CuBS2 (Pmc21); r²SCANh; theoretical band gap 2.19 eV [experiment: CuBS2 (I-42d): band gap = 3.61 eV (powder, UV-Vis diffuse reflectance)]
orthorhombic BaMgPoTe (I2₁2₁2₁, orthorhombic); HSEsol; theoretical least direct gap 1.85 eV; density 5.54 g/cm³; energy above competing phases 121 meV/atom